Calculations on orthorhombic strontium stannate (Pnma, no. 62) with HSE06 yield a theoretical band gap of 3.54 eV. Experimentally, it has a band gap of 4.1 eV.

With r2SCAN, we obtain for Ba2Au2Pb (P4/mbm, no. 127) a theoretical band gap of 0.00 eV.

Calculations on Mg2ScSbO6 (R3, no. 146) with r2SCAN yield a theoretical band gap of 4.42 eV.

Calculations on Cs2NaGaF6 (Fm-3m, no. 225) with HSE06 yield a theoretical band gap of 8.48 eV.